{"formula": "Ti2TaNbCu2Al10", "sg": "I4/mmm", "xc": "LDA", "density of states within about 0.4 eV of the Fermi level [states/eV per atom]": 0.679}
{"formula": "AlB2-type chromium diboride", "case": "(0001)-plane biaxial strain: +3%", "xc": "r2SCAN", "remark": "doubtful", "volume [Å³ per atom]": 8.2, "expt.": "unstrained CrB2 (P6/mmm): volume = 7.82 Å³/atom (diffraction)"}
{"formula": "ε-Fe2N-type tungsten hemicarbide", "case": "(11-20)-plane biaxial strain: +2%", "xc": "rSCAN", "reflectance at 589 nm [%]": 51.97, "refractive index at 589 nm": 3.421, "extinction coefficient at 589 nm": 2.991, "refractive index at 193 nm": 2.236, "extinction coefficient at 193 nm": 2.202}
{"formula": "Ca3Ta2O3Se4", "sg": "P63", "xc": "vdW-DF-cx", "remark": "doubtful: it includes the strain energy of another functional's geometry", "energy of formation [eV per atom]": -2.06}
{"formula": "alpha-silver antimony disulfide", "sg": "C2/c", "case": "(100)-plane biaxial strain: -2.4%", "xc": "PBEsol", "calculated smallest direct gap [eV]": 1.102, "expt.": "unstrained AgSbS2 (miargyrite, C2/c): band gap = 1.7 eV"}
{"formula": "NbMoSi2C4", "sg": "P3m1", "xc": "HISS", "volume [Å³ per atom]": 11.7}
{"formula": "Cr2Ru3Cu", "sg": "P4/mmm", "xc": "PBEsol", "energy of formation [eV per atom]": 0.19}
{"formula": "In5N2As2Sb", "sg": "Cm", "xc": "r2SCAN", "lattice constant a [Å]": 13.39, "lattice constant b [Å]": 4.045, "lattice constant c [Å]": 10.01, "density [g/cm³]": 6.199, "mean distance to the nearest neighbour [Å]": 2.381, "β of the conventional cell [°]": 120.3}
{"formula": "BiSbTe3", "case": "sheet, +2% uniaxial strain along a shortest lattice vector", "xc": "PBEsol", "lattice constant a [Å]": 4.366, "lattice constant b [Å]": 7.386, "mean distance to the nearest neighbour [Å]": 3.012, "height between the outermost atoms [Å]": 7.378, "shortest distance from Te to its first shell of neighbours [Å]": 2.924, "longest distance from Te to its first shell of neighbours [Å]": 3.202}
{"formula": "Ti8Cr", "sg": "I4/mmm", "xc": "PET-OMat-S (machine-learned potential)", "lowest optical phonon at the zone centre (negative if imaginary) [cm⁻¹]": -76.01}
{"formula": "Rb2CdPbTe4", "sg": "P42/mcm", "xc": "PET-OMat-S (machine-learned potential)", "volume [Å³ per atom]": 37.8}
{"formula": "Lu6Se5", "sg": "C2/m", "case": "(001)-plane biaxial strain: -1.6%", "xc": "PBEsol", "volume [Å³ per atom]": 22.2}
{"formula": "Be2Cd3S4Te", "sg": "R3m", "xc": "PET-OMat-S (machine-learned potential)", "energy of formation [eV per atom]": -0.58}
{"formula": "PtCo2Ni9", "sg": "P4/mmm", "case": "external pressure of 4 GPa", "xc": "EAM (force field)", "bulk modulus [GPa]": 207}
{"formula": "AgCuCoSn", "sg": "Pmmm", "case": "+4.5% shear strain between [010] and [100]", "xc": "PBEsol", "density of states within about 0.2 eV of the Fermi level [states/eV per atom]": 0.641, "mean Fermi velocity [10⁵ m/s]": 3.642, "energy relative to the unstrained cell [meV/atom]": 8.438, "shear stress [GPa]": 4.186}
{"formula": "Mn3Sn", "sg": "Fm-3m", "case": "-4.5% uniaxial strain along [001]", "xc": "OFR2", "remark": "not the ground state", "density of states within about 0.2 eV of the Fermi level [states/eV per atom]": 0.822, "mean Fermi velocity [10⁵ m/s]": 2.118, "spin polarisation near the Fermi level [%]": 33.37, "largest spin moment on one atom [μB]": 3.009, "expt.": "unstrained Mn3Sn (phase not stated): ordered moment = 3 μB (for Mn, approximate, non-collinear 120 degree order)"}